Simulation summary

formula & symmetry & case & theory & remark & result & lab value \\
\hline
CeFe2Zn3 & P6/mmm & - & r2SCAN & doubtful & average DOS within approximately ±0.4 eV of the Fermi level 1.227 states/eV per atom; max. atomic spin moment m$_s$ 2.833 μB & - \\
BaTiRuO$_6$ & P$\bar{3}$1m, trigonal & - & r2SCAN & - & cell volume per atom 14.8 Å3/atom & - \\
C8H7BrO2 & P-1 & at 8 GPa & r²SCAN+D4 & - & cell volume per atom 8.0 Å3/atom & C8H7BrO2 (P-1) at ambient pressure: volume = 10.70 Å³/atom (173 K, diffraction) \\
MoPt3Si5 & P3m1 & - & r2SCAN & - & D$_{calc}$ 9.328 g cm⁻³; mean nearest-neighbor separation 2.463 Å; unit-cell edge length a 3.952 Å; lattice constant c 10.81 Å; average Pt-site bond length (8 nearest neighbors) 2.531 Å & - \\
Pt$_2$NiZn & Pmmm, orthorhombic & spins alternating (100) planes & PBEsol & - & cell volume per atom 13.4 Å3/atom & - \\
Zr$_2$GeC MAX phase & - & - & BEEF-vdW & - & cell volume per atom 16.7 Å3/atom & - \\
SrCa$_2$Te$_3$ & C2/c, monoclinic & - & PBEsol & - & cell volume per atom 32.9 Å3/atom & - \\
Zr$_3$Si & Pm$\bar{3}$m, cubic & - & mBEEF & - & calculated electronic band gap 0.00 eV & Zr3Si (Ti3P type, P42/n): band gap = 0 eV (a metal, no gap) \\
Sc$_2$Al$_3$SiGe & P$\bar{1}$, triclinic & +3% biaxial strain in the (001) plane & PET-OMat-S (machine-learned potential) & - & strain energy 16.41 meV per atom; average of the two in-plane principal stresses (tension taken as positive) 4.654 GPa & - \\
C$_{22}$H$_{24}$S$_2$ & P$\bar{1}$, triclinic & at 1 GPa & rVV10 & - & cell volume per atom 8.5 Å3/atom & C22H24S2 (P-1) at ambient pressure: volume = 9.79 Å³/atom (300 K, diffraction) \\
PtSSe & P6$_3$mc, hexagonal & on the lattice of HfSSe & revPBE0 & - & calculated electronic band gap 2.22 eV & - \\
V3MnGa2C2 & P-3m1 & P-3m1 order with 0% unlike pairs & optPBE-vdW & doubtful: it includes the strain energy of another functional's geometry & heat of formation -0.46 eV atom⁻¹ & - \\
PbGa$_2$ & I4/mmm, tetragonal & - & PET-OMat-S (machine-learned potential) & without LO-TO splitting & highest Γ-point phonon frequency 110 cm-1 & - \\
WSnO4 & Pnna & - & r2SCAN & - & calculated electronic band gap 1.29 eV & band gap = 1.7 eV (α, orthorhombic) \\
Ta3GeN & Cmcm & - & PBEsol & - & cell volume per atom 14.1 Å3/atom & - \\
cubic perovskite SrNbO$_3$ & - & at 5 GPa & LAK & - & average DOS within approximately ±0.2 eV of the Fermi level 0.238 states/eV per atom & - \\